At the BLYP level, awaruite (FeNi₃) shows a computed energy gap of 0.0 eV.
According to DFT (PBEsol), cadmium zinc silicide (CdZnSi) [No. 187] (at 8 GPa) has an average volume per atom of 17 Å³ per atom.
At the MACE-MPA-0 (machine-learned potential) level, Ti2AgCu [P4mm] shows a bulk modulus B of 109 GPa.
At the DFT (PBE) level, tantalum arsenide (Ta₃As₅) [No. 47] (at 4 GPa) shows an average volume per atom of 17 Å³ per atom.
At the DFT (PBE) level, a sheet of HfSnS4 (on the lattice of TiSnS4) shows an ionization potential (IP) of 6.3 eV.
At the revPBE level, L10 PtZn [P4/mmm] (+0.5% biaxial strain in the (001) plane) shows a computed energy gap of 0.0 eV.
At the HSEsol level, MoSSe [No. 187] shows a computed minimum direct band gap of 1.429 eV.
According to PET-OMat-S (machine-learned potential), the Nb-Tl-In compound Nb₆TlIn [No. 200] has a heat of formation of 0.1 eV per atom.
At the SevenNet-0 (machine-learned potential) level, scandium indium gallium oxide (Sc₂InGaO₆) [No. 146] (-2% [0001] uniaxial strain) shows a strain energy of 2.493 meV per atom and a σ (uniaxial, tension positive) of -3.346 GPa.
According to DFT (LDA), a freestanding sheet of magnesium bromide (MgBr₂) has an electron affinity (EA) of 2.3 eV.
At the PET-MAD-S 1.6 (machine-learned potential) level, Hf3Ta2NbC6 [C2/m] (-2% biaxial strain in the (001) plane) shows a strain energy of 13.57 meV per atom and an average in-plane stress (σ_xx + σ_yy)/2 (tensile > 0) of -9.527 GPa.
According to PBE+U, gadolinium osmium germanide (Gd₄Os₇Ge₆) [No. 229] has a magnetic moment per atom of 1.6 μ_B/atom.
At the DFT (PBEsol) level, Ti2NbTa2C5 [R3m] (-3% uniaxial strain along [1-100]) shows an average strain perpendicular to the loading direction of 0.723 %.
At the DFT (PBEsol) level, niobium vanadium oxide (NbV₃O₈) [No. 12] shows a maximum local spin moment of 1.293 Bohr magnetons.
According to GW (G0W0 from PBEsol), 4H-CSi ((0001) biaxial strain, ε = -1.5%) has a computed minimum direct band gap of 4.224 eV. Measurements on unstrained CSi (3C, F-43m) find a smallest direct gap of 6.0 eV (298 K).
At the DFT (r2SCAN) level, CsLuC2O6 [C2/c] (+1% uniaxial strain along [100]) (remark: doubtful) shows a hole effective mass m_h* harmonically averaged over directions of 2.961 mₑ.
According to HSE06@PBE, WO3 [P4/nmm] (+2.25% uniaxial strain along [001], other dimensions held) has a computed minimum direct band gap of 2.204 eV. Experiment gives unstrained WO3 (P21/c) a smallest direct gap of 3.5 eV (direct optical gap, photoelectrochemical).
According to DFT (PBEsol), mercury aluminum gallium selenide (HgAlGaSe₄) [No. 82] has a hole effective mass m_h* harmonically averaged over directions of 0.288 mₑ.
At the optB86b-vdW level, half-Heusler CuMnSb (keeping the MnPtSb lattice) shows a magnetic moment per atom of 1.5 μ_B/atom.
According to optB88-vdW, mercury thallium telluride (HgTlTe) [No. 62] has a softest optical mode frequency at q = 0 (negative if unstable) of -76.93 cm^-1.
At the PBE+D3(BJ) level, ordered InSe₀.₇₅S₀.₂₅ [No. 156] shows an effective mass of electrons of 0.09 mₑ.
According to DFT (PBEsol), the Au-Sn compound AuSn₂ [No. 225] has an average volume per atom of 25 Å³ per atom. As measured, AuSn2 (Pbca) has a volume of 23.72 Å³/atom (diffraction).
At the DFT (PBE) level, Co2HfPt2 [I4/mmm] shows an average volume per atom of 16 Å³ per atom.
At the DFT (PBE) level, niobium arsenide (NbAs) [No. 186] shows an average volume per atom of 21 Å³ per atom. In experiments on NbAs (I41md), the volume is 17.39 Å³/atom (diffraction).
At the WC level, Ag2ZnSiSe4 [P1] (remark: doubtful: it includes the strain energy of another functional's geometry) shows an energy relative to the ordered I-4 structure of 36.78 meV per atom.
At the DFT (LDA) level, ordered Ge₁.₅Si₁.₅N₄ [No. 6] shows a hole effective mass m_h* harmonically averaged over directions of 1.224 mₑ.
At the revPBE level, CoSe [P63/mmc] (on the lattice of TiSe) shows a near-Fermi-level density of states (DOS, window half-width ≈ 0.2 eV) of 1.873 states/eV per atom, a mean Fermi velocity ⟨v_F⟩ of 1.548 10⁵ m/s, a spin polarization near the Fermi level of -40.24 % and a maximum local spin moment of 1.374 Bohr magnetons.
At the DFT (PBE) level, sodium nickel arsenide (Na₂NiAs₂) [No. 63] shows a near-Fermi-level density of states (DOS, window half-width ≈ 0.2 eV) of 0.221 states/eV per atom.
According to DFT (PBEsol), Cd2HgS3 [P3m1] has a G_H of 17.04 GPa, a modulus of elasticity (Hill average) of 46.79 GPa, an elastic stiffness c11 of 90.39 GPa, an elastic stiffness c12 of 50.00 GPa and an elastic stiffness c13 of 44.09 GPa.
According to PBE+D3, trigonal Se [P3221] (+2.4% biaxial strain in the (11-20) plane) has an average volume per atom of 26 Å³ per atom. Experiment gives unstrained Se (P3121) a volume of 26.10 Å³/atom (diffraction).
At the DFT (PBE) level, the Zr-Zn compound ZrZn₃ [No. 194] shows a near-Fermi-level density of states (DOS, window half-width ≈ 0.2 eV) of 0.438 states/eV per atom.
According to DFT (PBE), barium iron sulfide (BaFe₂S₄) [No. 87] (-0.5% [001] uniaxial strain) (remark: doubtful: the average over energy may be far from the value at the Fermi level itself, and can even change the other way) has a near-Fermi-level density of states (DOS, window half-width ≈ 0.2 eV) of 0.797 states/eV per atom.